compound, space group, case, functional, result, lab value
NaLiTa2O6, Amm2, -, PBE, lattice parameter a 7.902 angstrom; cell parameter along the b axis 5.581 angstrom; lattice parameter c 5.724 angstrom; crystallographic density Dx 6.418 g/cm3; nearest-neighbor distance averaged over all atoms 1.985 angstrom, -
orthorhombic ordered Mg0.5Zn0.5O, Pmc21, -, HSEsol, calculated lowest direct bandgap 3.733 eV, "Mg0.5Zn0.5O (alloy, P63mc): band gap = 4.5 eV (film)"
rhombohedral MgScAlO4, R3m, "(0001)-plane biaxial strain: +1.5%, cell clamped out of plane", PBE, calculated lowest direct bandgap 4.073 eV, -
CuBiS3, R3c, at 6 GPa, PBEsol, crystallographic density Dx 6.771 g/cm3; nearest-neighbor distance averaged over all atoms 2.387 angstrom; shortest interatomic distance involving Bi 2.762 angstrom, -